Ti3Ni2Zn3 [P4/mmm, tetragonal] | r²SCAN | volume: 14 A^3/atom
Ti8ON3 [Immm, orthorhombic] | r²SCAN | volume: 12 A^3/atom
Y3Rh2Si3 [Cmcm, orthorhombic] | r²SCAN | volume: 19 A^3/atom
W2B [I4/mcm, tetragonal] | r²SCAN | volume: 12 A^3/atom; vs observed: volume = 12.26 Å³/atom (diffraction)
Y3GaO6 [Cmc21, orthorhombic] | r²SCAN | volume: 13 A^3/atom
CaPtGa [Pnma, orthorhombic] | r²SCAN | volume: 20 A^3/atom; vs observed: volume = 20.14 Å³/atom (diffraction)
ordered Ga0.75Al0.25P [I-42m, tetragonal] | r2SCAN+rVV10 | volume: 20 A^3/atom
beta-ThSi2 | r²SCAN | volume: 20 A^3/atom; vs observed: volume = 20.38 Å³/atom (diffraction)
quaternary Heusler MnCoNiSn | r²SCAN | volume: 14 A^3/atom
Sc5HfN6 [C2/m, monoclinic] | r²SCAN | volume: 11 A^3/atom
Co2Ru3Ga3 [R3m, rhombohedral] | r²SCAN | volume: 13 A^3/atom
chalcopyrite BeSnAs2 | r2SCAN+rVV10 | volume: 22 A^3/atom
PaC [Fm-3m] | r²SCAN | volume: 16 A^3/atom
TiNi6Cu [P4/mmm, tetragonal] | r²SCAN | volume: 11 A^3/atom
Ti2Ni3Zn [P-3m1, trigonal] | r²SCAN | volume: 13 A^3/atom
MgBe2Te3 [Cmc21] | r²SCAN | volume: 26 A^3/atom
BaZr(BO3)2 [R-3c, rhombohedral] | r²SCAN | volume: 13 A^3/atom; vs observed: BaZr(BO3)2 (R3c): volume = 13.07 Å³/atom (diffraction)
MnFeGa [Pnma, orthorhombic] | r²SCAN | volume: 13 A^3/atom
Zr5MoZn4 [P4/mmm] | r²SCAN | volume: 19 A^3/atom
BaGe2 [Pnma, orthorhombic] | r2SCAN+rVV10 | volume: 30 A^3/atom; vs observed: BaGe2 (I41/amd): volume = 27.76 Å³/atom (diffraction)
Hf2TiN3 [P-3m1, trigonal] | r²SCAN | volume: 11 A^3/atom
Pd3Pt4Al [I4/mmm, tetragonal] | r²SCAN | volume: 15 A^3/atom
Ta3SiN [Cmcm, orthorhombic] | r²SCAN | volume: 14 A^3/atom
Sc3SbTe2 [R-3m] | r2SCAN+rVV10 | volume: 25 A^3/atom